Q: What does r²SCAN+rVV10 with HSE06 band edges give for an Al antisite on the Ga site in AlGa3Sb4 (P-43m, #215) (in the growth that favours it most)?
A: The charge-state 0 formation energy (EF at the VB maximum) is 0.04 eV.

Q: What does r2SCAN give for the (20-1) surface of Hg2Ge2AsP3 (C2) (ending in half a plane of P over Hg)?
A: The average surface formation energy is 0.64 J m⁻² and the azimuthally averaged mean surface stress (tensile > 0) is 1.5 N/m.

Q: What does r²SCAN+rVV10 give for InCuGeSe4(100) (I-4, #82) (outermost layer half a plane of Se, subsurface half a plane of Se and CuInGe)?
A: The filled surface-state position with respect to the VB maximum is 0.24 eV and the half the trace of the surface stress tensor (tensile positive) is -0.1 N/m.

Q: What does r²SCAN with HSE06 band edges give for an O monovacancy in VYO4 (I4_1/amd, #141) (in the growth that favours it most) (remark: further charges may be stable)?
A: The charge-state +2 formation energy (EF at the VB maximum) is -4.06 eV, the charge-state +1 formation energy (EF at the VB maximum) is -1.19 eV and the charge-state 0 formation energy (EF at the VB maximum) is 2.38 eV.

Q: What does HSE06 give for substitutional Sn on the In site in In4CdAs4Se (R3m, #160) (site 3a at 0 0 0.4)?
A: The (0/+) charge transition level above the VBM is 0.43 eV and the (0/+) charge transition level below the CBM is 0.00 eV.

Q: What does r2SCAN give for wurtsalt ZrZnN2 (P3m1, #156)?
A: The enthalpy of formation is -1.12 eV atom⁻¹.

Q: What does HSE06 give for a defect pair of substitutional Si on the Zr site and a Zr monovacancy in monoclinic ZrO2 (P2_1/c, #14) (remark: the host may rearrange around Si_Zr–v_Zr(0))?
A: The metastable (-/0) charge transition level above the VBM is 1.80 eV and the metastable (-/0) charge transition level below the CBM is 3.41 eV.

Task: estimate the r²SCAN with HSE06 band edges result for S on O's site in K3(SeO4)F (I4/mcm) (in the growth that favours it most) (remark: further charges may be stable).
Answer: charge-state +2 formation energy (EF at the VB maximum) 2.84 eV, charge-state +1 formation energy (EF at the VB maximum) 3.96 eV and charge-state 0 formation energy (EF at the VB maximum) 5.17 eV

Task: estimate the r2SCAN result for face-centered cubic Pt.
Answer: V/N 15.3 Å3/atom
Experiment gives it a volume of 15.08 Å³/atom (diffraction).

Q: What does r2SCAN give for rutile ZnF2(100) (P4_2/mnm, #136) (outermost layer F, subsurface Zn, from the bulk band edges)?
A: The ionisation energy is 9.11 eV.

Q: What does r2SCAN give for rutile-type PdF2 (P4_2/mnm, #136)?
A: The V/N is 14.0 Å3/atom.
In the lab, PdF2 (P42/mnm) shows a volume of 13.87 Å³/atom (diffraction).

Task: estimate the r²SCAN with HSE06 band edges result for Se vacancy in Zn4SeS3 (P-43m) (in the growth that favours it most).
Answer: midgap formation energy 2.19 eV

Q: What does HSE06 give for substitutional F on the S site in ZnY2S4 (Pnma, #62) (site 4c at 0.07 0.25 0.74)?
A: The (-/+) charge transition level above the VBM is 3.01 eV and the (-/+) charge transition level below the CBM is 0.37 eV.

Q: What does HSE06 give for V2Ca2O7(010) (C2/m, #12) (outermost layer Ca, subsurface 2 O, from the bulk band edges)?
A: The electron affinity is 1.95 eV.

Task: estimate the r2SCAN result for GaAgSr(10-10) (P-6m2, #187) (outermost layer half a plane of Sr, subsurface Ag and, on the other side, outermost layer half a plane of Sr, subsurface Ga).
Answer: average surface formation energy 0.94 J m⁻² and azimuthally averaged mean surface stress (tensile > 0) 0.4 N/m

Task: estimate the r2SCAN result for melilite-type CuSr2Si2O7.
Answer: enthalpy of formation -2.82 eV atom⁻¹

Task: estimate the DD-RSH-CAM result for a S monovacancy in MgCu2SiSe2S2 (Fmm2, #42).
Answer: (0/2+) charge transition level above the VBM 0.87 eV, (0/2+) charge transition level below the CBM 2.14 eV, (-/0) charge transition level above the VBM 2.31 eV, (-/0) charge transition level below the CBM 0.70 eV, (2-/-) charge transition level above the VBM 2.67 eV and (2-/-) charge transition level below the CBM 0.33 eV

Q: What does r²SCAN+rVV10 give for a neutral Ba monovacancy in GaBa2GeN (P2_1/m, #11) (site 2e at 0.2 0.25 0.96, Ba-rich)?
A: The formation enthalpy is 3.76 eV.

Task: estimate the HSE06 result for NiCu2SiO5(11-1) (C2/m, #12) (outermost layer Cu, subsurface O, from the bulk band edges).
Answer: electron affinity 3.93 eV

Task: estimate the HSE06 result for a defect pair of substitutional F on the O site and interstitial H in HfO2 (Pca2_1, #29).
Answer: metastable (2-/-) charge transition level above the VBM 5.05 eV and metastable (2-/-) charge transition level below the CBM 1.04 eV

Q: What does HSE06 give for SnMgAg2Se4(103) (I-42m, #121) (outermost layer Ag, subsurface Se and Mg, from the bulk band edges)?
A: The electron affinity is 4.87 eV.

Q: What does r2SCAN give for a defect pair of substitutional C on the B site and substitutional Mg on the B site in c-BN?
A: The association energy (energy released on pairing) for (C_B-Mg_B)^{+} from C_B^{+} + Mg_B^{0} is 0.30 eV, the association energy (energy released on pairing) for (C_B-Mg_B)^{0} from C_B^{+} + Mg_B^{-} is 0.78 eV and the association energy (energy released on pairing) for (C_B-Mg_B)^{2-} from C_B^{-} + Mg_B^{-} is 0.04 eV.

Task: estimate the r²SCAN with HSE06 band edges result for substitutional Eu on the Zn site in Zn2SiO4-III (Pnma, #62).
Answer: (0/+) charge transition level above the VBM 2.89 eV and (0/+) charge transition level below the CBM 1.81 eV

Task: estimate the HSE06 result for a Ge monovacancy in GeSe2O6 (P2_1/c, #14).
Answer: (4-/2-) charge transition level above the VBM 3.36 eV and (4-/2-) charge transition level below the CBM 2.47 eV